DFT results

Experimentally, CuCrO2 (R-3m) has an ordered moment of 2.8 μB (for Cr, give or take 0.2, the largest moment of an elliptical helix, at 5 K, by neutron diffraction, on a single crystal).
Q: What does rSCAN give for CuCrO2 (C2/m)?
A: The largest local spin magnetic moment μ$_{spin}$ is 2.804 Bohr magnetons.

Task: estimate the DFT-PBE result for the (11-20) face of rhombohedral copper chromium disulfide (R3m, #160) (6.9 Å film).
Answer: largest local spin magnetic moment μ$_{spin}$ 3.359 Bohr magnetons